According to hybrid DFT (HSE06), YBeZrN3 (Cmcm, #63) has a calculated Eg (direct) of 1.33 eV.
According to r2SCAN+U, MgZn2V3O8 (P-1) has a ΔEf of -2.40 eV atom⁻¹.
At the DFT (r2SCAN) level, CdFeF4 (I4_1/amd, #141) shows a ΔEf of -2.37 eV atom⁻¹.
According to r2SCAN+U+rVV10, KCrPO4 (Fdd2, #43) has a net magnetization of 0.00 μ_B/atom.
At the DFT-PBE level, VOF (Pmn2_1, #31) shows a shear modulus G of 64 GPa and an E-modulus of 168 GPa.
According to DFT (r2SCAN), CrRuO4 (I4_1md, #109) has a highest magnetic moment on any atom of 2.08 μB, a μ0M of 0.00 T and a magnitude of the spin polarisation of the Fermi-level density of states of 100 %.
In experiments on Fe2CrSi (Fm-3m), the saturation moment per atom is 0.5125 μB (polycrystal, 5 K, saturation magnetisation). At the DFT-PBE level, Heusler Fe2CrSi shows a highest magnetic moment on any atom of 1.73 μB, a μ0M of 0.00 T, a magnitude of the spin polarisation of the Fermi-level density of states of 0.0 % and an energy of the lowest non-ferromagnetic order relative to the ferromagnetic state of -24 meV per magnetic atom.
According to r2SCAN+rVV10, TlYBr4 (P2/c, #13) has an atomic volume of 34.7 A^3/atom.
At the DFT-PBE level, TlSe-type InGaTe2 (I4/mcm, #140) (compare: elements) shows a V_atom (PBE) of 31.25 A^3/atom and a formation energy (DFT-PBE) of -0.299 eV atom⁻¹.
At the r2SCAN+U+rVV10 level, MnWI5 (Cmme, #67) shows a density ρ of 5.18 g cm⁻³.
At the DFT (r2SCAN) level, Ba2Ir2CdIn3 (Cm, #8) shows a ΔEf of -0.44 eV atom⁻¹.
At the r2SCAN+U level, RbSm2NiO5 (Pnma, #62) shows a ΔEf of -2.63 eV atom⁻¹.